First-principles data

* C2NNbTa2 (space group Cm): r2SCAN+rVV10 (remark: doubtful: it includes the strain energy of another functional's geometry) formation energy -0.65 eV/atom
* Sr2HfO4 (space group Pbam), +1.5% biaxial strain in the (001) plane: PBEsol energy relative to the unstrained cell 4.913 meV/atom, mean in-plane stress, positive in tension 3.530 GPa
* BiRbSTe (space group R3m): HSE06 calculated band gap 2.02 eV
* Al5AsP4 (space group Imm2): PBEsol (remark: doubtful) mean electronic relative permittivity 8.562, mean lattice thermal conductivity at 300 K 38.14 W/(m K), mean lattice thermal conductivity at 300 K with a single isotope of each element 38.14 W/(m K), long-wavelength refractive index (mean over directions) 2.926
* GaTe (space group R-3m): r2SCAN+D3(BJ) calculated band gap 0.46 eV [expt.: GaTe (C2/m): band gap 1.64 eV (single crystal, 295 K, optical absorption)]
* AgCu (space group I4_1/amd): HSE12s (remark: without LO-TO splitting) highest zone-center phonon 181 cm-1
* Au3Pd2 (space group Immm): r2SCAN density of states within about 0.2 eV of the Fermi level 0.327 states/eV per atom
* Au2V (space group I4/mmm): HSE06 (remark: not the ground state) bulk modulus 122 GPa
* CrMo2W (space group F-43m), -1.5% biaxial strain in the (001) plane: LAK volume 14.9 Å³/atom
* CaFH2Rb (space group P4/mmm), +1.6% uniaxial strain along [100]: N12 calculated smallest direct gap 3.062 eV
* LaNiPtSi (space group R3m): HISS+SOC calculated band gap 0.00 eV
* Mg4N6NbTa (space group C2): r2SCAN volume 10.4 Å³/atom
* AgNiPtW (space group I-4m2): PET-OMat-S (machine-learned potential) volume 14.7 Å³/atom
* In2Al2PSb3 (space group Pmm2), on the lattice of In2Al2AsSb3: r2SCAN calculated smallest direct gap 0.682 eV
* Se6SnTiZr (space group R3): optB88-vdW (remark: doubtful: it includes the strain energy of another functional's geometry) formation energy -0.95 eV/atom
* Bi2InSbTe6 (space group Cm): SevenNet-0 (machine-learned potential) (remark: doubtful: it includes the strain energy of another functional's geometry) formation energy -0.25 eV/atom
* Cu2K2S4Th (space group C2/m): r2SCAN (remark: without LO-TO splitting) highest zone-center phonon 310 cm-1
* GaK2LuO4 (space group P2/m): PBEsol elastic Debye temperature 424.3 K
* PtSnSr (space group P4/nmm): SevenNet-l3i5 (machine-learned potential) (remark: without LO-TO splitting) highest zone-center phonon 148 cm-1
* F2Hg (space group P3m1): r2SCAN+rVV10 formation energy -1.59 eV/atom [expt.: F2Hg (cubic, Fm-3m): formation enthalpy -422.6 kJ/mol, or -1.46 eV/atom (298 K)]
* Cu2O3Sr (space group Cmmm), at 10 GPa: mBEEF density of states within about 0.4 eV of the Fermi level 0.288 states/eV per atom
* F (space group Fmmm), at 1 GPa: r2SCAN+D3(BJ) (remark: without LO-TO splitting) highest zone-center phonon 1032 cm-1
* AsCa3I2MgP (space group Pm): PET-MAD-S 1.6+D3(BJ) (machine-learned potential) bulk modulus 33 GPa
* L10 FeNi: SevenNet-l3i5 (machine-learned potential) volume 11.3 Å³/atom [expt.: volume 11.49 Å³/atom (diffraction)]